Calculated properties

When InGaAl2O6 (R3) (-3.6% biaxial strain in the (0001) plane) is calculated with HSE06@PBE, the calculated minimum direct energy gap is 5.116 eV.
When HfZr2GeO8 (Pmm2) is calculated with PBE, the calculated minimum direct energy gap is 1.010 eV.
When SrMgCl4 (Cmc2_1) is calculated with HSE06@PBE, the calculated minimum direct energy gap is 6.261 eV.
When Cd4S3Se (P3m1) is calculated with PBE+D3(BJ), the calculated minimum direct energy gap is 0.918 eV.
When a two-dimensional (2D) nanosheet of Cd2SSe is calculated with HSE06, the calculated minimum direct energy gap is 2.761 eV.
When LuH3O3 (P6_3) (-3% (11-20) biaxial strain) is calculated with PBE, the calculated minimum direct energy gap is 4.417 eV.
When PbSb2O6-type strontium metaantimonate (P-31m) (+3% (0001) biaxial strain) is calculated with PBE+D3(BJ), the calculated minimum direct energy gap is 2.542 eV.
When MgZn3O4 (Cm) (+4.5% (001) biaxial strain) is calculated with PBE0@PBE, the calculated minimum direct energy gap is 3.380 eV. In experiments on Mg0.25Zn0.75O (alloy, wurtzite, P63mc), the band gap is 3.8 eV (film, 300 K, optical absorption).
We ran HSE06@PBE on YGaAl2N4 (P-42m) (+1% uniaxial strain parallel to [001]) and found that its calculated minimum direct energy gap is 3.783 eV.
We ran HSE06+D3(BJ) on InAlN2 (P3m1) and found that its calculated minimum direct energy gap is 1.723 eV. Experimentally, Al0.5In0.5N (alloy, wurtzite, P63mc) has an optical gap of 2.56 eV (film, sputtered on sapphire, degenerate n-type 10^20-10^21 cm-3, Burstein-Moss shifted).
We ran PBEsol on BaPbSn2O6 (P4/mmm) and found that its calculated minimum direct energy gap is 1.845 eV.
When BiTaC2 (P63mc) is calculated with HSE03, the calculated minimum direct energy gap is 1.854 eV.
We ran PBE on a two-dimensional (2D) nanosheet of SnGeF8 (lattice fixed to that of TiSnF8) (remark: doubtful) and found that its calculated minimum direct energy gap is 3.954 eV.
We ran HSE06@PBE on CdMgSSe (P3m1) (-0.75% (0001) biaxial strain) and found that its calculated minimum direct energy gap is 2.531 eV.
When MgSc2O4 (Fd-3m) is calculated with SCAN, the calculated minimum direct energy gap is 4.436 eV.
When GaAlO3 (Cm) (-1% (010) biaxial strain) is calculated with PBE, the calculated minimum direct energy gap is 3.202 eV. Measurements on GaAlO3 (alloy, R-3c) find a band gap of 6.45 eV (film, XPS energy-loss onset).
When calcium iodide (CaI2) (P6_3mc) (lattice fixed to that of CdI2) is calculated with HSE06@PBE, the calculated minimum direct energy gap is 5.113 eV.
When Pb2TiZrO6 (P4/mmm) is calculated with PBE, the calculated minimum direct energy gap is 1.686 eV.
We ran HSE06@PBE on In6Ga2Se5S3 (Pm) (-2.4% (001) biaxial strain, out-of-plane dimension fixed) and found that its calculated minimum direct energy gap is 1.647 eV.
We ran HSE06@PBE on SnSi7Ge8 (Cm) (+1.2% biaxial strain in the (100) plane) and found that its calculated minimum direct energy gap is 0.792 eV.
When MgZnO2 (P-6m2) is calculated with HSE06@PBE, the calculated minimum direct energy gap is 3.845 eV. In the lab, MgZnO2 (alloy, P63mc) shows a band gap of 4.5 eV (film).
When Ba2LaTaO6 (C2/m) is calculated with GW (G0W0@PBE), the calculated minimum direct energy gap is 5.122 eV.
We ran HSE06@PBE on Li2GeMoO6 (R-3) and found that its calculated minimum direct energy gap is 4.366 eV.
We ran SCAN on Sn6Te5Se (Amm2) (remark: doubtful: the gap is so narrow that the bands may be crossed or inverted) and found that its calculated minimum direct energy gap is 0.390 eV.
When a two-dimensional (2D) nanosheet of B2PN (biaxially strained in plane by -1.5%) is calculated with HSE03, the calculated minimum direct energy gap is 2.414 eV.
When KBiF4 (R-3m) is calculated with r2SCAN, the calculated minimum direct energy gap is 5.234 eV.
We ran HSEsol on Li7BiO6 (R3) and found that its calculated minimum direct energy gap is 3.449 eV.
When Hf2ZrSnO8 (P1) (+2.4% uniaxial strain along [001]) is calculated with HSE06@PBE, the calculated minimum direct energy gap is 5.397 eV.
When PbGePBr (Pmn21) (-1% biaxial strain in the (010) plane) is calculated with HSE06@PBE, the calculated minimum direct energy gap is 1.473 eV.
When InAl3NAs3 (Cm) is calculated with PBEsol, the calculated minimum direct energy gap is 0.530 eV.
We ran HSE06 on beta-silicon nitride (+3% uniaxial strain parallel to [0001]) and found that its calculated minimum direct energy gap is 5.479 eV. When unstrained Si3N4 (γ, spinel, Fd-3m) is measured, the band gap is 5.05 eV.
When Al2InGaS6 (P-6m2) (lattice fixed to that of Sc2InGaS6) is calculated with HSE06, the calculated minimum direct energy gap is 0.886 eV.